With HSE, we obtain for indium(I) bromide (InBr) in Cmcm a theoretical band gap of 1.22 eV. When it is measured, the band gap is 2.13 eV (an indirect exciton gap, at 2 K, by wavelength-modulated absorption, on a single crystal).